Computed values

crystal & symmetry & method & theoretical E$_{gap}$ [eV] & measured \\
\hline
ZrNbGeC & P$\bar{3}$m1 & r2SCAN meta-GGA & 0.00 & - \\
NaInOSe & Pmc21 & HSE06 hybrid DFT & 2.68 & - \\
YAgSiS$_{4}$ & P2$_{1}$/m & HSE06 hybrid DFT & 2.88 & YAgSiS4 (P21/c): band gap = 3.18 eV \\
Ba2NpO3N & Immm & r2SCAN meta-GGA & 0.82 & - \\
Mn(HSO$_{4}$)$_{2}$ & P2$_{1}$/c & HSE06 hybrid DFT & 6.36 & - \\
Sr$_{2}$HfO$_{4}$ & P4$_{2}$/ncm & GW (G0W0@r2SCAN) & 6.20 & - \\
PaTe2At2 & C2/m & HSE06 hybrid DFT & 1.24 & - \\
CsWCl$_{6}$ & R$\bar{3}$ & HSE06 hybrid DFT & 1.44 & - \\
TlYMgBr$_{6}$ & P$\bar{3}$1c & r2SCAN+rVV10 & 3.93 & - \\
CsBa$_{2}$ReO$_{6}$ & R$\bar{3}$ & HSE06 hybrid DFT & 3.43 & - \\
GaSeS & P1 & HSE06 hybrid DFT & 1.84 & - \\
CaBO2(OH) & P21 & HSE06 hybrid DFT & 6.40 & - \\